DFT results

Within r2SCAN+SOC, a neutral N interstitial in Hf2TiGe2 in P4/mbm (30-atom cell, from the pure elements) (remark: doubtful: it includes the strain energy of another functional's geometry) is found to have an energy of formation of -3.2 eV.

GaAlBAs$_3$ in Pm was studied in HSE06 hybrid DFT, where its calculated widest gap in the density of states around E$_F$ equals 1.322 eV and its calculated E$_{gap}$ (HOMO-LUMO) equals 1.322 eV.

the CaMgAu$_2$ (11$\bar{2}$0) surface in R$\bar{3}$m (4.7 Å thin film) was studied in DFT (PBEsol) (remark: doubtful), where its E$_{vac}$ − E$_F$ equals 3.0 eV.

Ta$_2$AuAl in I4/mmm was studied in vdW-DF3-opt1 (remark: doubtful: it includes the strain energy of another functional's geometry), where its formation energy from the elements equals -0.2 eV per atom.

Within r2SCAN meta-GGA, Pb replacing Tl in TlCoF$_6$ in R$\bar{3}$ (on 1 of 4 sublattice sites) is found to have a M$_{tot}$ per cell of 15 Bohr magnetons.

Hf$_2$MnIn in P4/mmm was studied in r2SCAN meta-GGA, where its formation energy from the elements equals -0.2 eV per atom.

the RaPo$_3$ (100) surface in P4/mbm (8.2 Å thin film) was studied in HSE06 hybrid DFT, where its surface energy equals 0.2 J m-2.

Within DFT-LDA, the NiCuSb$_2$ (10$\bar{1}$0) surface in P$\bar{3}$m1 (7.0 Å thin film) is found to have an E$_{vac}$ − E$_F$ of 4.9 eV.

Sc replacing Sn in kesterite Cu$_2$ZnSnSe$_4$ in I$\bar{4}$ (on 1 of 5 sublattice sites) was studied in AK13, where its calculated widest gap in the density of states around E$_F$ equals 0.597 eV and its calculated E$_{gap}$ (HOMO-LUMO) equals 0.000 eV. As measured, undoped Cu2ZnSnSe4 (I-4) has a band gap of 1.0 eV.

Within optB88-vdW, neutral interstitial Mg in MgCdZn$_3$O$_5$ in Cm (30 atoms/cell) is found to have a calculated widest gap in the density of states around E$_F$ of 0.894 eV and a calculated E$_{gap}$ (HOMO-LUMO) of 0.894 eV.

Within r2SCAN+SOC, Nb$_8$Ir in Fmmm is found to have a D(E) averaged from about 0.2 eV below to about 0.2 eV above E$_F$ of 0.841 states/eV per atom.

the SrGeF (11$\bar{2}$0) surface in R$\bar{3}$m (6.1 Å thin film) was studied in WC (remark: doubtful), where its E$_{vac}$ − E$_F$ equals 2.6 eV.